DFT results

HSEsol gives defect chalcopyrite ZnGa2Te4 [I-4] (remark: without LO-TO splitting) a highest phonon wavenumber at q = 0 (without LO–TO splitting) of 223 1/cm.
r2SCAN meta-GGA predicts that the (10-11) facet of MAX-phase Sc2GaC has a γ_surf of 1.24 J/m2.
r2SCAN+rVV10 predicts that V8O [P42/mnm] has a rigidity modulus of 74 GPa and a modulus of elasticity in tension of 198 GPa.
r2SCAN meta-GGA predicts that the (113) facet of tetragonal LiTiGa6 [P4/mmm, No. 123] has a γ_surf of 0.64 J/m2.
r2SCAN's bands fitted to HSE06's (with spin-orbit coupling) predicts that tetragonal CdIn2SiAs4 [I-42m, No. 121] has a band gap used in the calculation (HSE06 with spin-orbit coupling) of 1.14 eV.
r2SCAN meta-GGA gives Chevrel-phase Mo3S4 a mean atomic volume of 19.3 A^3/atom. Experimentally, it has a volume of 18.99 Å³/atom (diffraction).
r2SCAN+rVV10 predicts that monoclinic Li2Sr2Zn [C2/c, No. 15] has a mass per unit volume of 2.76 g/cc, an energy relative to competing phases of 30 meV atom⁻¹, a cohesive energy of 1.81 eV atom⁻¹ and a N(E_F) of 0.83 per eV per atom.
HSE06 hybrid DFT gives tetragonal magnesium ditantalate [P42/mnm, No. 136] a BTE-calculated a-axis lattice thermal conductivity κ_L at T = 300 K at the HSE06 level of 6.86 W/(m K), a bb component of the lattice thermal conductivity tensor at 300 K (BTE with HSE06 force constants) of 6.86 W/(m K), a κ_L along c at 300 K (HSE06, phonon BTE) of 6.19 W/(m K), a phonon mean free path at which the normalized cumulative κ_L reaches 0.5 (BTE with HSE06, T = 300 K) of 22.5 nm, a Tr(κ_L)/3 of the isotope-pure crystal at 300 K from the phonon Boltzmann equation with HSE06 of 6.66 W/(m K) and a relative contribution of four-phonon processes to the scattering of heat-carrying modes at 300 K, from the Boltzmann transport equation with HSE06 of 12.3 %.
r2SCAN+rVV10 predicts that CrVO4-type thallic phosphate has a formation energy per atom of -1.81 eV atom⁻¹.
r2SCAN+U gives FeGa2O4 [Imma] (remark: without scattering by spins) an a-axis lattice thermal conductivity κ_lat at 300 K (r2SCAN+U, phonon BTE) of 21.07 W/(m K), a lattice thermal conductivity along the b axis at 300 K (BTE, r2SCAN+U) of 22.19 W/(m K), a phonon thermal conductivity in the c direction at 300 K from the BTE with r2SCAN+U force constants of 21.22 W/(m K), a lattice thermal conductivity along the most conductive direction at 300 K (BTE, r2SCAN+U) of 22.19 W/(m K) and an average lattice thermal conductivity of the isotopically pure crystal at 300 K (BTE, r2SCAN+U) of 21.66 W/(m K).
r2SCAN meta-GGA predicts that Cd3Al2Ge3O12 [Ia-3d] has a mass per unit volume of 6.02 g/cc, an energy relative to competing phases of -32 meV atom⁻¹ and a cohesive energy of 4.90 eV atom⁻¹. Experimentally, it has a density of 5.97 g/cm³ (garnet, powder, buoyancy in n-octane).
r2SCAN meta-GGA predicts that triclinic Ca5Mo2N7 [P-1, No. 2] has a mass per unit volume of 3.71 g/cc, an energy relative to competing phases of 11 meV atom⁻¹ and a cohesive energy of 5.12 eV atom⁻¹.
r2SCAN+rVV10 predicts that tetragonal MgZn4Te5 [I-4, No. 82] (temperature: 300) has a largest eigenvalue of κ_lat (r2SCAN, phonon BTE, T = 300 K) of 14.59 W/(m K), an average lattice thermal conductivity κ_L at 300 K without isotope scattering (Boltzmann transport equation, r2SCAN) of 14.80 W/(m K), a four-phonon (4ph) share of scattering among the phonons responsible for heat transport at 300 K from the Peierls–Boltzmann equation in r2SCAN of 21.1 %, a cutoff MFP giving half of the total lattice thermal conductivity at 300 K by the BTE with the r2SCAN meta-GGA of 485.6 nm, a lattice thermal conductivity κ_a at 300 K from r2SCAN BTE calculations of 14.59 W/(m K) and a κ_L along b at 300 K (r2SCAN, phonon BTE) of 14.59 W/(m K).
DD-RSH-CAM with spin-orbit coupling predicts that sulvanite Cu3VS4 [P-43m, No. 215] has a computed DD-RSH-CAM direct–fundamental gap difference E_g,dir − E_g of 0.22 eV.
r2SCAN meta-GGA predicts that the (201) facet of tetragonal Hf2NbSi2 [P4/mbm, No. 127] has a γ_surf of 2.26 J/m2.
r2SCAN meta-GGA gives orthorhombic HoNiGe3 [Cmmm, No. 65] a mean atomic volume of 17.6 A^3/atom.
Meep, on r2SCAN predicts that orthorhombic Ca7Sn3N2 [Cmmm, No. 65] has a contrast of the reticle's dense line/space pattern of 94.3 % and a mask-induced best-focus difference between two pitches of 14.6 nm.
r2SCAN meta-GGA gives cubic perovskite strontium chromite a formation energy per atom of -2.69 eV atom⁻¹.
Eliashberg theory (on r2SCAN's linear response, with PBEsol's spin-orbit correction) predicts that tetragonal HfTaN [P4/nmm, No. 129] has a γ (r2SCAN, with SOC correction if any) of 5.12 mJ/(mol K²), an anisotropic Eliashberg Tc with the r2SCAN functional (incl. SOC correction, if any) of 5.5 K, an electron-phonon coupling strength of 0.65, a r2SCAN superconducting transition temperature from isotropic Eliashberg theory including any spin-orbit correction of 4.1 K, a relative width of the superconducting gap distribution on the Fermi surface in r2SCAN, with any spin-orbit coupling correction of 96 % and a r2SCAN London penetration depth λ_L in the clean limit, including any SOC correction of 53 nm.
PBEsol, with the gap widened to HSE06's gives monoclinic Ca3Al2P4 [C2/c, No. 15] a high-frequency dielectric constant with the band gap corrected to the HSE06 value of 7.7 and a static permittivity ε_s (HSE06-corrected band gap) of 18.1.
r2SCAN meta-GGA gives the (010) facet of orthorhombic ScFe4Si2 [Pnnm, No. 58] a γ_surf of 2.18 J/m2.
r2SCAN meta-GGA gives the (010) facet of triclinic ZnIn2SeS3 [P1, No. 1] (remark: may be polar) a γ_surf of 0.51 J/m2.
r2SCAN+rVV10 predicts that AgGa2AsSe2 [I-4m2] has a largest eigenvalue of κ_lat (r2SCAN, phonon BTE, T = 300 K) of 2.24 W/(m K).
anisotropic Eliashberg theory in r2SCAN gives rhombohedral Ca2Al3 [R-3m, No. 166] (spin-orbit: if heavy) an anisotropic Eliashberg Tc with the r2SCAN functional (incl. SOC correction, if any) of 0.0 K.
HSEsol gives tetragonal TlCl2 [I41/a, No. 88] a computed smallest direct band-gap energy E_g,dir of 3.38 eV, a computed electronic band gap E_g with SOC included of 3.25 eV, a mass per unit volume of 4.92 g/cc and an energy relative to competing phases of -20 meV atom⁻¹. In experiments on it, the density is 4.64 g/cm³ (scheelite type).
DFT (PBEsol) gives orthorhombic CaMg4Ir [Pmma, No. 51] (wavelength: 633, thickness: 10) a smallest eigenvalue of the plasma frequency tensor of 2.82 eV, a median-to-maximum ratio of the plasma frequencies along the three principal axes of 0.96, an optical reflectance for 633 nm light of 65 %, a plasmonic quality factor −ε_1/ε_2 at 633 nm of 0.86, a CIELAB lightness of 80 and an a* (+ red, − green) of 5.
r2SCAN meta-GGA gives Sc3GeN2 [P21/m] (no spin) a computed band gap of 0.00 eV.
r2SCAN meta-GGA predicts that orthorhombic V4WCr [Cmmm, No. 65] has a maximum local moment m_max of 1.71 μ_B, a saturation magnetic polarisation J_s of 0.00 T, a Fermi-level spin polarization magnitude of 0.00 % and an energy of the lowest non-ferromagnetic order relative to the ferromagnetic state of -18 meV per magnetic atom.
HSE06 hybrid DFT gives NbBO4 [I41/amd] a computed smallest direct band-gap energy E_g,dir of 4.27 eV.
r2SCAN+rVV10 gives the (130) surface of CaAuIn2 [Cmcm] an E_vac − E_F of 3.71 eV.
Boltzmann equation in r2SCAN+rVV10, with Hg's mass set to 112.4 predicts that monoclinic MgHg2Te3 [Cc, No. 9] (temperature: 300, mass of: Hg, mass: 112.4) has a four-phonon contribution to the total scattering rate of heat-carrying phonons at 300 K with one element's mass modified (BTE, r2SCAN) of 34.5 %, a phonon mean free path at 50% cumulative lattice thermal conductivity at 300 K (BTE, r2SCAN, one element's mass changed) of 16.2 nm, a lattice thermal conductivity along the a axis at 300 K from the Boltzmann transport equation in r2SCAN with the atomic mass of one element changed of 0.62 W/(m K), a r2SCAN lattice thermal conductivity κ_lat in the b direction at 300 K from the Boltzmann transport equation with one element's mass altered of 0.61 W/(m K) and a lattice thermal conductivity along the c axis at 300 K (BTE, r2SCAN, one element's mass modified) of 0.67 W/(m K).
r2SCAN meta-GGA gives orthorhombic CaBi3O7 [Pnma, No. 62] a mean atomic volume of 15.5 A^3/atom.